Calculated properties

LiPtSi (F-43m) (+3% biaxial strain parallel to (001)) was studied in r²SCAN, where its DOS near E_F (about ±0.2 eV) equals 0.427 states/eV per atom, its ⟨v_F⟩ equals 8.520 10⁵ m/s, its ΔE vs. the undeformed cell equals 9.489 meV/atom and its ⟨σ_∥⟩ (tension positive) equals 3.509 GPa. B4NPAs2 (Pmm2) was studied in GFN1-xTB (tight binding), where its V/N equals 14 Å^3/atom. Within PET-OMAD-S (machine-learned potential), ReSeO6 (P6/mmm) is found to have a lowest ω_opt(Γ) (< 0 if imaginary) of -274.7 1/cm. Within PET-OMat-S (machine-learned potential), NbSnH4 (R-3m) (remark: without LO-TO splitting) is found to have a highest Γ-point phonon frequency of 1577 1/cm. Within GGA-PBE, Nb2C (niobium subcarbide) (P-3m1) (-1% biaxial strain parallel to (0001)) is found to have a V/N of 14 Å^3/atom. ZrB12 (zirconium dodecaboride) (Fm-3m) was studied in rSCAN, where its formation energy per atom equals -0.2 eV/atom. Within PET-OMAD-S (machine-learned potential), Mg2AsBr (R-3m) (-1% biaxial strain parallel to (10-10)) is found to have a V/N of 22 Å^3/atom. As measured, unstrained Fe2Y (Fd-3m) has a net moment of 0.967 μB/atom (at 4.2 K). Fe2Y (Fd-3m) (using the ZrFe2 cell parameters) was studied in GGA-PBE, where its total magnetic moment per atom equals 0.9 μB per atom.